Simulation summary

As measured, unstrained Al2O3 (R-3c) has a thermal conductivity of 37.7 W/(m K) (in the basal plane, 295 K, lock-in micro-thermography). As measured, unstrained Al2O3 (alumina) has a thermal conductivity of 30 W/(m K) (ceramic, 298 K). As measured, unstrained Al2O3 (corundum, R-3c) has a thermal conductivity of 38.9 W/(m K) (along c, 298 K). According to PBEsol, Al2O3 (R3m) (+3% biaxial strain in the (0001) plane) has a lowest ω_opt(Γ) (< 0 if imaginary) of 214.5 cm⁻¹, a mean κ_lat (T = 300 K) of 12.86 W m⁻¹ K⁻¹, a lattice contribution to the thermal conductivity normal to the c axis at 300 K of 12.11 W m⁻¹ K⁻¹, a c-axis lattice thermal conductivity at 300 K of 14.37 W m⁻¹ K⁻¹ and a mean κ_lat of the monoisotopic crystal at T = 300 K of 12.87 W m⁻¹ K⁻¹. At the r2SCAN level, Ca4Mg2BiAsSb2 (Pm, monoclinic) shows a lowest ω_opt(Γ) (< 0 if imaginary) of 60.06 cm⁻¹. At the PET-OMat-S+D3(BJ) (machine-learned potential) level, Ba3HfZrTiO9 (P3m1, trigonal) (+1% equibiaxial strain in (0001)) shows a lowest ω_opt(Γ) (< 0 if imaginary) of 88.81 cm⁻¹. At the r2SCAN level, wurtzite MgTe (P6_3mc, hexagonal) (-1% uniaxial deformation along [11-20]) shows a lowest ω_opt(Γ) (< 0 if imaginary) of 40.93 cm⁻¹, an average ε∞ of 4.954 and a n_avg (long-wavelength limit, mean over directions) of 2.226. According to r2SCAN, Sr2Bi3 (Immm, orthorhombic) has a lowest ω_opt(Γ) (< 0 if imaginary) of 42.94 cm⁻¹. At the PET-OMAD-S (machine-learned potential) level, CuGa3P2Se2 (P-4m2, tetragonal) shows a lowest ω_opt(Γ) (< 0 if imaginary) of 62.54 cm⁻¹, a mean κ_lat (T = 300 K) of 10.96 W m⁻¹ K⁻¹, a lattice contribution to the thermal conductivity normal to the c axis at 300 K of 12.61 W m⁻¹ K⁻¹, a c-axis lattice thermal conductivity at 300 K of 7.650 W m⁻¹ K⁻¹ and a mean κ_lat of the monoisotopic crystal at T = 300 K of 11.21 W m⁻¹ K⁻¹. At the PBE0 level, cubic MnZrF6 (-1% equibiaxial strain in (001)) shows a lowest ω_opt(Γ) (< 0 if imaginary) of -45.63 cm⁻¹. At the HSE06 level, KB3S5 (P1, triclinic) (-2.4% uniaxial deformation along [010]) shows a lowest ω_opt(Γ) (< 0 if imaginary) of 67.08 cm⁻¹. At the PET-OMat-S (machine-learned potential) level, Au2NiIn (I4/mmm) shows a lowest ω_opt(Γ) (< 0 if imaginary) of 57.04 cm⁻¹. At the r2SCAN level, MoPt2 (Immm, orthorhombic) (-3% [010] uniaxial strain, lateral dimensions fixed) shows a lowest ω_opt(Γ) (< 0 if imaginary) of 120.0 cm⁻¹. Measurements on AgGaSe2 (I-42d) find a thermal conductivity of 1.1 W/(m K) (single crystal, in the basal plane) and a thermal conductivity of 1 W/(m K) (single crystal, along c). Measurements on AgGaSe2 (chalcopyrite, I-42d) find a thermal conductivity of 0.011 W/(cm K) (single crystal). According to r2SCAN, AgGaSe2 (P-4m2, tetragonal) has a lowest ω_opt(Γ) (< 0 if imaginary) of 37.12 cm⁻¹, a mean κ_lat (T = 300 K) of 1.529 W m⁻¹ K⁻¹, a lattice contribution to the thermal conductivity normal to the c axis at 300 K of 1.756 W m⁻¹ K⁻¹, a c-axis lattice thermal conductivity at 300 K of 1.075 W m⁻¹ K⁻¹ and a mean κ_lat of the monoisotopic crystal at T = 300 K of 1.538 W m⁻¹ K⁻¹. At the PBEsol level, Mn2NiMoO6 (R3) shows a lowest ω_opt(Γ) (< 0 if imaginary) of 102.1 cm⁻¹. At the PBEsol level, NbAl2 (Cmmm, orthorhombic) shows a lowest ω_opt(Γ) (< 0 if imaginary) of 175.3 cm⁻¹. According to r2SCAN+D3(BJ), Ge2SSe3 (Cm, monoclinic) (-1.2% equibiaxial strain in (001)) has a lowest ω_opt(Γ) (< 0 if imaginary) of 56.83 cm⁻¹. According to PET-MAD-S 1.6 (machine-learned potential), Al3Ni2 (Immm, orthorhombic) (+1% equibiaxial strain in (100)) has a lowest ω_opt(Γ) (< 0 if imaginary) of 90.77 cm⁻¹. At the PET-OMAD-S (machine-learned potential) level, Ga3Al2P2Sb3 (R3m, rhombohedral) (-0.5% equibiaxial strain in (0001)) shows a lowest ω_opt(Γ) (< 0 if imaginary) of 33.89 cm⁻¹. According to r2SCAN, In5AlP4Sb2 (P3m1, trigonal) (+1.5% uniaxial deformation along [1-100]) has a lowest ω_opt(Γ) (< 0 if imaginary) of 26.75 cm⁻¹. According to r2SCAN, Na3TeF (Pm-3m) (-2.4% biaxial strain in the (001) plane, other dimensions held) has a lowest ω_opt(Γ) (< 0 if imaginary) of 121.3 cm⁻¹. At the PET-MAD-S 1.6 (machine-learned potential) level, BeZn3Se4 (I-42m) shows a lowest ω_opt(Γ) (< 0 if imaginary) of 82.23 cm⁻¹. At the HSE06 level, CsRb2Ir3S6 (Cm, monoclinic) (+2% equibiaxial strain in (001), other strain components zero) shows a lowest ω_opt(Γ) (< 0 if imaginary) of 63.48 cm⁻¹. At the MACE-MPA-0 (machine-learned potential) level, Cs2Y2S3Te (P3m1, trigonal) shows a lowest ω_opt(Γ) (< 0 if imaginary) of 36.95 cm⁻¹. At the r2SCAN level, Cs2ZnF5 (P4/mmm, tetragonal) (+2% equibiaxial strain in (001), other strain components zero) shows a lowest ω_opt(Γ) (< 0 if imaginary) of 51.89 cm⁻¹. At the r2SCAN level, Ba4PtP (P2/m) (+1% biaxial strain in the (010) plane) shows a lowest ω_opt(Γ) (< 0 if imaginary) of 45.68 cm⁻¹. At the r2SCAN level, CaFe2Al3 (P4/mmm, tetragonal) (sheared by +1.12% between the [110] and [001] axes) shows a lowest ω_opt(Γ) (< 0 if imaginary) of 113.9 cm⁻¹. At the PBEsol level, NaBaAs (P-6m2, hexagonal) shows a lowest ω_opt(Γ) (< 0 if imaginary) of -31.83 cm⁻¹. According to HSEsol+SOC, MgHgBeS3 (Imm2, orthorhombic) (-4.5% equibiaxial strain in (001)) has a lowest ω_opt(Γ) (< 0 if imaginary) of 32.83 cm⁻¹. At the LDA level, CdHg2Zn2Se5 (I-4m2, tetragonal) shows a lowest ω_opt(Γ) (< 0 if imaginary) of 23.66 cm⁻¹. According to PET-OMAD-S (machine-learned potential), Hg4S2SeTe (Cm, monoclinic) has a lowest ω_opt(Γ) (< 0 if imaginary) of -51.26 cm⁻¹. According to HISS, InAl3N2P2 (P3m1, trigonal) has a lowest ω_opt(Γ) (< 0 if imaginary) of 82.81 cm⁻¹. According to HSE06, BeAg2GeS4 (I-42m) (on the lattice of BeAg2SnS4) has a lowest ω_opt(Γ) (< 0 if imaginary) of 51.85 cm⁻¹. According to PBEsol, TiRh3In2 (P4/mmm) has a lowest ω_opt(Γ) (< 0 if imaginary) of 79.81 cm⁻¹, a 300 K lattice-scattering resistivity in the basal plane of 34.46 μΩ cm, a phonon-limited resistivity along the c axis at 300 K of 14.71 μΩ cm, a dimensionless electron–phonon coupling λel-ph of 0.260 and an electronic MFP λe (T = 300 K) of 8.797 nm. At the PBEsol level, Pb4Se2STe (Cm) (+2% uniaxial strain along [001], other dimensions held) shows a lowest ω_opt(Γ) (< 0 if imaginary) of 15.22 cm⁻¹.